{"formula": "orthorhombic Al₂CuNi", "sg": "Cmmm", "xc": "LDA", "remark": "without LO-TO splitting", "highest phonon wavenumber at q = 0 (without LO–TO splitting) [cm⁻¹]": 408}
{"formula": "cubic LiMn", "sg": "Pm-3m", "case": "at the lattice parameters of MnV", "xc": "MACE-MPA-0 (machine-learned potential)", "remark": "without LO-TO splitting", "highest phonon wavenumber at q = 0 (without LO–TO splitting) [cm⁻¹]": 418}
{"formula": "GaB3N2As2", "sg": "P3m1", "xc": "GFN1-xTB (tight binding)", "remark": "without LO-TO splitting", "highest phonon wavenumber at q = 0 (without LO–TO splitting) [cm⁻¹]": 800}
{"formula": "Mg3PbF8", "sg": "Cmmm", "xc": "PET-MAD-S 1.6 (machine-learned potential)", "remark": "without LO-TO splitting", "highest phonon wavenumber at q = 0 (without LO–TO splitting) [cm⁻¹]": 469}
{"formula": "hexagonal CrSi₂", "sg": "P6₄22", "case": "ε_[0001] = -1.2%, uniaxial", "xc": "PBEsol", "remark": "without LO-TO splitting", "highest phonon wavenumber at q = 0 (without LO–TO splitting) [cm⁻¹]": 493, "observed": "unstrained CrSi2 (P6422): highest zone-centre phonon 456 cm⁻¹ (single crystal, 295 K, circularly polarised Raman)"}
{"formula": "tetragonal CdK₂F₂I₂", "sg": "P4/mmm", "xc": "SevenNet-l3i5+D3(BJ) (machine-learned potential)", "remark": "without LO-TO splitting", "highest phonon wavenumber at q = 0 (without LO–TO splitting) [cm⁻¹]": 279}
{"formula": "trigonal Pd₅Pt₃Si₄", "sg": "P3m1", "xc": "MACE-MPA-0 (machine-learned potential)", "remark": "without LO-TO splitting", "highest phonon wavenumber at q = 0 (without LO–TO splitting) [cm⁻¹]": 317}
{"formula": "α-cristobalite SiO₂", "sg": "P4₁2₁2", "case": "ε_[001] = +2%, uniaxial", "xc": "SevenNet-l3i5 (machine-learned potential)", "remark": "without LO-TO splitting", "highest phonon wavenumber at q = 0 (without LO–TO splitting) [cm⁻¹]": 1183, "observed": "unstrained SiO2 (P41212): highest zone-centre phonon 1196 cm⁻¹ (powder, infrared spectroscopy)"}